Q: What does PBE+D3(BJ) give for trigonal ZrTiS3Se in P3m1?
A: The cell parameter a is 3.531 Å and the cell parameter along the c axis is 11.45 Å.

Task: estimate the GGA-PBE result for Sb substituting for Ge (next to 1 Pb and 3 Si) in PbSiGe2 in R3m (1 in 14).
Answer: cell parameter a 4.270 Å, cell parameter along the c axis 21.24 Å, average distance from the impurity site to the 4 nearest atoms 2.809 Å and relative change in volume per atom 2.445 %

Q: What does GGA-PBE give for the point defect Al_{Si} (6-fold site) in gamma-silicon nitride in Fd-3m (on 1 of 12 sublattice sites)?
A: The cell parameter a is 7.839 Å, the average distance from the impurity site to the 6 nearest atoms is 1.969 Å and the relative change in volume per atom is 1.109 %.

Task: estimate the GGA-PBE result for monoclinic Sn5Sb in Cm.
Answer: cell parameter a 6.734 Å, unit-cell parameter b 6.044 Å, cell parameter along the c axis 8.723 Å, calculated density 6.896 g/cm^3, mean distance to the closest neighbouring atom 3.079 Å and lattice angle β of the conventional cell 104.0 °

Q: What does GGA-PBEsol give for orthorhombic Zn2Al3 in Immm?
A: The cell parameter a is 2.818 Å, the unit-cell parameter b is 3.910 Å, the cell parameter along the c axis is 14.10 Å, the calculated density is 4.527 g/cm^3, the mean distance to the closest neighbouring atom is 2.785 Å and the shortest interatomic distance is 2.785 Å.

Q: What does GGA-PBE give for monoclinic ordered Hf0.5Zr0.5O2 in P21?
A: The cell parameter a is 5.168 Å, the unit-cell parameter b is 5.222 Å, the cell parameter along the c axis is 5.357 Å, the calculated density is 7.775 g/cm^3, the mean distance to the closest neighbouring atom is 2.088 Å and the lattice angle β of the conventional cell is 99.60 °.

Q: What does GGA-PBEsol give for orthorhombic Ca2Cu in Pnma?
A: The cell parameter a is 5.968 Å, the unit-cell parameter b is 4.126 Å, the cell parameter along the c axis is 14.30 Å, the calculated density is 2.711 g/cm^3, the mean distance to the closest neighbouring atom is 2.807 Å and the shortest interatomic distance is 2.476 Å.

Task: estimate the GGA-PBEsol result for RbSbF6 in R-3.
Answer: cell parameter a 7.684 Å and cell parameter along the c axis 7.740 Å
As measured, RbSbF6 (R-3) has a = 7.67 Å (single crystal, single-crystal X-ray diffraction).